Simulation summary

[DFT-PBEsol] Pb2TiSnO6 (Pmm2), -1% biaxial strain in the (100) plane: cell volume per atom = 13.0 Å3/atom
[vdW-DF] hexagonal ZrReS4 (P-6m2): cell volume per atom = 21.8 Å3/atom
[DFT-PBEsol] D019 Ti3In (P63/mmc): cell volume per atom = 17.4 Å3/atom
[SevenNet-l3i5 (machine-learned potential)] hexagonal FeIr2Ni (P-6m2): cell volume per atom = 12.6 Å3/atom
[DFT-PBEsol] cubic SiSn (Fm-3m): cell volume per atom = 21.7 Å3/atom
[WC] trigonal MgSnN2 (P3m1), +0.8% isotropic strain within the (11-20) plane: cell volume per atom = 14.6 Å3/atom
[PBE+D3(BJ)] trigonal NbMo3S7Se (P3m1), P = 2 GPa: cell volume per atom = 17.2 Å3/atom
[PET-OMAD-S (machine-learned potential)] Ga5As2Sb3 (R3m), +1.5% uniaxial strain along [0001]: cell volume per atom = 26.4 Å3/atom
[rVV10] trigonal Ge2VSbS5 (P3m1): cell volume per atom = 21.2 Å3/atom
[DFT-PBE] tetragonal GaAlSb2 (P-4m2): cell volume per atom = 30.1 Å3/atom
[revPBE] hexagonal TaNbC2 (P-6m2), +0.8% isotropic strain within the (0001) plane: cell volume per atom = 13.5 Å3/atom
[SevenNet-0 (machine-learned potential)] rock salt NaCl: cell volume per atom = 23.0 Å3/atom; vs measured: volume = 22.43 Å³/atom (diffraction)
[rev-vdW-DF2] trigonal MoNbSe2Te2 (P3m1): cell volume per atom = 23.5 Å3/atom
[DFT (r2SCAN)] tetragonal TiNiAl2 (I4/mmm) (remark: doubtful): cell volume per atom = 13.9 Å3/atom
[PET-OMAD-S (machine-learned potential)] orthorhombic HfTa3Si4 (Pmmm), P = 10 GPa: cell volume per atom = 15.0 Å3/atom
[PET-OMat-S (machine-learned potential)] monoclinic FeZnB8 (C2/m): cell volume per atom = 8.2 Å3/atom